Simulation summary

MS1 gives Sc4AsSe4 (space group C2/m) an atomic volume of 23 A^3/atom.
r2SCAN gives SnZnCu₂SSe₃ (space group P1, triclinic) ([001] axis strained by -1.5%, remaining dimensions unchanged) an average nearest-neighbor distance ⟨d_NN⟩ of 2.351 angstrom, a distance from zinc to the closest atom in its first coordination shell of 2.339 angstrom and a longest Zn bond length in the first coordination shell of 2.458 angstrom.
r2SCAN predicts that YScTe4 (space group C2/c) has a density of states N(E) averaged over approximately E_F ± 0.4 eV of 0.294 states/eV per atom.
OFR2 predicts that Sn₃TiS₄Te₄ (space group C2, monoclinic) (biaxial ε_∥ = +1.5%, (100) plane) has a density of states N(E) averaged over approximately E_F ± 0.4 eV of 0.391 states/eV per atom.
MACE-MPA-0 (machine-learned potential) predicts that Sn₂FeLa (space group Cmcm, orthorhombic) has a ΔE_f of -0.4 eV per atom.
BLYP predicts that CuHfSi₂ (space group P4/nmm, tetragonal) has a ΔE_f of -0.3 eV per atom.
TASK gives FeMgC₂O₆ (space group R3̄, rhombohedral) a net magnetization of 0.4 μB per atom.
r2SCAN gives VSe (space group P63/mmc) (-2.4% biaxial strain in the (10-10) plane) (remark: not the ground state) an atomic volume of 19 A^3/atom. In the lab, unstrained VSe (P63/mmc) shows a volume of 16.59 Å³/atom (diffraction).